Computed values

## CSi$_{5}$ [P3m1]
PET-OMat-S (machine-learned potential) results
volume: 16.9 Å³ per atom

## ordered Mg$_{0.75}$Zn$_{0.25}$O [P4/mmm], at 5 GPa
PBE+D3 results
volume: 9.2 Å³ per atom

## cubic perovskite RbMnF$_{3}$ [Pm$\bar{3}$m], +1% uniaxial strain along [110]
CHGNet 0.3.0 (machine-learned potential) results
volume: 15.9 Å³ per atom

## NaCl-type CdTe
PET-MAD-S 1.6 (machine-learned potential) results
volume: 28.2 Å³ per atom
observed: CdTe (F-43m): volume 34.01 Å³/atom (diffraction)

## Eu2HgAl [Fm-3m]
PET-OMat-S (machine-learned potential) results
volume: 28.6 Å³ per atom

## CeAgCuGe2 [I-4m2]
PET-OMat-S (machine-learned potential) results
volume: 19.2 Å³ per atom

## LuZn$_{3}$PAs$_{2}$ [P$\bar{6}$m2]
rev-vdW-DF2 results
volume: 25.5 Å³ per atom

## TaNb2MoCo8 [R3m], +2% biaxial strain in the (0001) plane
MACE-MPA-0 (machine-learned potential) results
volume: 12.9 Å³ per atom

## InAl$_{2}$N$_{3}$ [P3m1], -4.5% biaxial strain in the (0001) plane
PET-OMat-S (machine-learned potential) results
volume: 11.5 Å³ per atom

## CoCuAl2 [P4/mmm]
EAM (force field) results
volume: 13.4 Å³ per atom

## MnFe$_{2}$Co$_{3}$Ni$_{6}$ [Pmm2]
MACE-MPA-0 (machine-learned potential) results
volume: 11.3 Å³ per atom

## PbHgS$_{2}$ [P$\bar{4}$m2]
DFT (LDA) results
volume: 28.8 Å³ per atom

## hcp Li [P6$_{3}$/mmc], +1.2% biaxial strain in the (11-20) plane
optB88-vdW results
volume: 20.4 Å³ per atom
observed: unstrained Li (P63/mmc): volume 21.34 Å³/atom (78 K, diffraction)

## L10 CoPt [P4/mmm]
DFT-PBE results
volume: 13.5 Å³ per atom
observed: volume 13.34 Å³/atom (diffraction)

## Se [P3$_{1}$21]
r²SCAN+D3(BJ) results
remark: doubtful: it relaxed to a cell whose proportions differ from the given one's by over 8%
volume: 26.8 Å³ per atom
observed: volume 27.26 Å³/atom (diffraction)

## In$_{5}$BN$_{6}$ [P3m1]
DFT-PBE results
volume: 14.8 Å³ per atom